Computed values

Q: What does optB88-vdW give for Cu₂PbS₂Se₂Zn in Fmm2, no. 42?
A: The V/N is 23.4 A^3/atom.

Task: estimate the DFT (r2SCAN) result for Ag₄S₃TeTi in Cm, no. 8.
Answer: V/N 23.7 A^3/atom

Q: What does PET-MAD-S 1.6+D3(BJ) (machine-learned potential) give for Br₂I₄Na₂Pt in P1̄, no. 2?
A: The V/N is 31.9 A^3/atom.

Task: estimate the PET-OMat-S (machine-learned potential) result for the magnesium zinc oxide MgZnO₂ in Pmmn, no. 59 (-1.5% biaxial strain in the (100) plane).
Answer: V/N 9.7 A^3/atom

Q: What does r2SCAN+SOC give for the tantalum vanadium germanide TaV₂Ge₆ in C222, no. 21?
A: The V/N is 15.0 A^3/atom.

Task: estimate the SG4 result for STe₂Zn₃ in Cmc2₁, no. 36.
Answer: V/N 24.6 A^3/atom

Task: estimate the SevenNet-l3i5 (machine-learned potential) result for the sodium bismuth tantalum oxide NaBi₂TaO₆ in R3, no. 146 (+1.5% biaxial strain in the (10-10) plane).
Answer: V/N 15.3 A^3/atom

Q: What does DFT (PBEsol) give for MgScIrRh intermetallic in F4̄3m, no. 216?
A: The V/N is 15.4 A^3/atom.

Q: What does TM give for PdCdAu₂ intermetallic in F222, no. 22?
A: The V/N is 16.9 A^3/atom.

Q: What does PET-MAD-S 1.6 (machine-learned potential) give for the copper oxide CuO in P4₂/mmc, no. 131 (-2.4% uniaxial strain along [100])?
A: The V/N is 10.5 A^3/atom.
In experiments on unstrained CuO (C2/c), the volume is 10.11 Å³/atom (diffraction).

Q: What does DFT (r2SCAN) give for the magnesium molybdenum phosphide Mg₃MoP₄ in Pmn2₁, no. 31 (+0.5% uniaxial strain along [100])?
A: The V/N is 23.7 A^3/atom.

Q: What does r2SCAN+rVV10 give for Zr2InC in R-3m?
A: The V/N is 18.2 A^3/atom.

Q: What does MACE-MPA-0 (machine-learned potential) give for As₂Ba₂Mn₃O₂ in I4̄m2, no. 119?
A: The V/N is 21.0 A^3/atom.

Task: estimate the hybrid DFT (HSE06) result for CHf₃N₄V₂ in P3m1, no. 156 (remark: doubtful).
Answer: V/N 10.7 A^3/atom

Task: estimate the DFT-LDA result for AlAuSSe in Pma2, no. 28.
Answer: V/N 22.3 A^3/atom

Q: What does mBEEF give for the yttrium copper sulfide YCuS₂ in P2/m, no. 10?
A: The V/N is 20.7 A^3/atom.
When YCuS2 (Pnma) is measured, the volume is 21.06 Å³/atom (diffraction).

Task: estimate the DFT-LDA result for MgCu2SiS2Se2 in Fmm2.
Answer: V/N 19.2 A^3/atom

Task: estimate the DFT (r2SCAN) result for SnSi3 in C2/m.
Answer: V/N 23.4 A^3/atom

Q: What does DFT (PBEsol) give for NbCo2 in Immm?
A: The V/N is 12.5 A^3/atom.
Experiment gives NbCo2 (Fd-3m) a volume of 12.95 Å³/atom (diffraction).

Task: estimate the PET-MAD-S 1.6 (machine-learned potential) result for the scandium aluminum nitride ScAl₃N₄ in P3m1, no. 156 (+1% biaxial strain in the (0001) plane).
Answer: V/N 11.5 A^3/atom

Task: estimate the DFT-LDA result for Ge₂SSe₂Te in P3m1, no. 156.
Answer: V/N 21.4 A^3/atom

Task: estimate the PET-OMat-S+D3(BJ) (machine-learned potential) result for the indium gallium sulfide InGaS₃ in Cmc2₁, no. 36.
Answer: V/N 22.2 A^3/atom

Q: What does bond-order (force field) give for CdZnTe2 in Pmm2?
A: The V/N is 30.6 A^3/atom.

Q: What does SCAN+rVV10 give for MgCu2SiS4 in Pmn21 (-2.4% biaxial strain in the (010) plane)?
A: The V/N is 17.9 A^3/atom.
Experiment gives unstrained MgCu2SiS4 (Pmn21) a volume of 18.83 Å³/atom (293 K, diffraction).

Task: estimate the SevenNet-l3i5 (machine-learned potential) result for MgH4O2I2 in C2/m.
Answer: V/N 19.7 A^3/atom

Q: What does optB88-vdW give for Mo₂IrRh intermetallic in P4/mmm, no. 123?
A: The V/N is 14.9 A^3/atom.

Task: estimate the DFT (r2SCAN) result for the cadmium mercury sulfide CdHgS₂ in C2, no. 5 (+2.4% biaxial strain in the (010) plane).
Answer: V/N 23.5 A^3/atom

Task: estimate the DFT (PBEsol) result for MgAuZn₂ intermetallic in I4/mmm, no. 139.
Answer: V/N 15.5 A^3/atom

Task: estimate the DFT (r2SCAN) result for SrLaIr₄ intermetallic in F4̄3m, no. 216.
Answer: V/N 19.0 A^3/atom

Task: estimate the hybrid DFT (HSE06) result for Mo₄CuPt₃ intermetallic in Amm2, no. 38.
Answer: V/N 14.6 A^3/atom

Task: estimate the DFT (PBEsol) result for the sodium lithium niobium oxide Na₂LiNb₃O₆ in Cm, no. 8.
Answer: V/N 10.5 A^3/atom

Q: What does optB88-vdW give for B2 CoGa in Pm3̄m, no. 221?
A: The V/N is 12.1 A^3/atom.
As measured, it has a volume of 11.98 Å³/atom (diffraction).